Calculated properties

BaGa₂Se₄ (space group I422) by HSE06 hybrid DFT -> calculated min. direct gap 3.11 eV, calculated Eg^SOC 2.68 eV, calculated spin-orbit-corrected direct band-gap energy 3.10 eV
Se₂Te (space group C2/m) by HSE06 hybrid DFT -> calculated min. direct gap 1.59 eV, calculated Eg^SOC 1.16 eV, calculated spin-orbit-corrected direct band-gap energy 1.57 eV
AgCa₂NpO₆ (space group C2/m) by HSE06 hybrid DFT -> calculated min. direct gap 1.88 eV
Cr₃FeO₈Zn₂ (space group R3̄m) by HSE06 hybrid DFT -> calculated min. direct gap 3.37 eV
CaRb₂S₄U (space group P2/m) by HSE06 hybrid DFT -> calculated min. direct gap 2.62 eV
Cu₂SSeTeZr (space group C2/m) by r2SCAN meta-GGA -> calculated min. direct gap 0.38 eV, calculated Eg^SOC 0.29 eV
Cs3PaTe8 (space group I-42m) by r2SCAN+rVV10 -> calculated min. direct gap 1.04 eV, calculated Eg^SOC 0.85 eV
Ac₂Br₂Pb (space group R3̄m) by HSE06 hybrid DFT -> calculated min. direct gap 0.92 eV, calculated Eg^SOC 0.35 eV, calculated spin-orbit-corrected direct band-gap energy 0.78 eV
Ba₂LiNpO₆ (space group C2/m) by r2SCAN meta-GGA -> calculated min. direct gap 1.20 eV, calculated Eg^SOC 0.89 eV
Ce₂K₃MgS₆ (space group C2/m) by HSE06 hybrid DFT -> calculated min. direct gap 0.18 eV
O₄SnSr₂ (space group P4₂/ncm) by HSE06 hybrid DFT -> calculated min. direct gap 4.57 eV, calculated Eg^SOC 4.57 eV, calculated spin-orbit-corrected direct band-gap energy 4.57 eV [experiment: O4SnSr2 (Cmce): optical gap = 4.6 eV (roughly, at an unstated temperature, by optical absorption)]
AcKSe₄Sr₂ (space group P2/m) by r2SCAN+rVV10 -> calculated min. direct gap 1.90 eV, calculated Eg^SOC 1.80 eV
NOS₂Y₃ (space group C2/m) by HSE06 hybrid DFT -> calculated min. direct gap 3.35 eV, calculated Eg^SOC 3.23 eV
C₃H₂K₂O₅ (space group P2₁/c) by HSE06 hybrid DFT -> calculated min. direct gap 6.69 eV, calculated Eg^SOC 6.64 eV
AgCa₂O₆Ru (space group R3) by HSE06 hybrid DFT -> calculated min. direct gap 1.11 eV
C4H8F4O2Te (space group C2/c) by HSE06 hybrid DFT -> calculated min. direct gap 5.30 eV, calculated Eg^SOC 5.16 eV, calculated spin-orbit-corrected direct band-gap energy 5.19 eV
Be₃P₃Tb (space group R3̄) by r2SCAN meta-GGA (remark: 4f levels left out) -> calculated min. direct gap 1.19 eV
BaO6H4 (space group P1) by HSE06 hybrid DFT -> calculated min. direct gap 5.25 eV, calculated Eg^SOC 5.15 eV
orthorhombic LaO₃Ti by HSE06 hybrid DFT -> calculated min. direct gap 1.99 eV [experiment: band gap = 0.2 eV (orthorhombic perovskite, Pbnm)]
CuInSe₃Zr (space group Cmcm) by HSE06 hybrid DFT -> calculated min. direct gap 0.79 eV, calculated Eg^SOC 0.78 eV
Cs₂HgS₈Sn₃ (space group P2₁2₁2₁) by HSE06 hybrid DFT -> calculated min. direct gap 2.60 eV, calculated Eg^SOC 2.59 eV, calculated spin-orbit-corrected direct band-gap energy 2.59 eV [experiment: band gap = 2.72 eV (orthorhombic)]
CaInMo₂O₈ (space group I4̄) by HSE06 hybrid DFT -> calculated min. direct gap 1.80 eV
Cl₂GeNd₂ (space group P3̄m1) by HSE06 hybrid DFT (remark: 4f levels left out) -> calculated min. direct gap 0.79 eV
Np2PH2Te (space group P-3m1) by HSE06 hybrid DFT -> calculated min. direct gap 0.54 eV
LaSc₃Se₆ (space group P2₁/m) by HSE06 hybrid DFT -> calculated min. direct gap 1.05 eV, calculated Eg^SOC 1.00 eV
C₁₂H₃₂Br₂CuO₁₀ (space group P1̄) by HSE06 hybrid DFT -> calculated min. direct gap 3.42 eV
YAg5S4 (space group Immm) by r2SCAN meta-GGA -> calculated min. direct gap 0.66 eV
CaO₇Si₂V (space group C2) by HSE06 hybrid DFT -> calculated min. direct gap 3.30 eV
BiPuRb₂Te₄ (space group P2/m) by r2SCAN+rVV10 -> calculated min. direct gap 0.84 eV, calculated Eg^SOC 0.53 eV
CuF₆Np (space group I4/m) by HSE06 hybrid DFT -> calculated min. direct gap 3.69 eV
Cs4Cu3F10 (space group C2) by HSE06 hybrid DFT -> calculated min. direct gap 4.45 eV
Br₄Cl₂In₂Nb (space group C2/m) by HSE06 hybrid DFT -> calculated min. direct gap 1.48 eV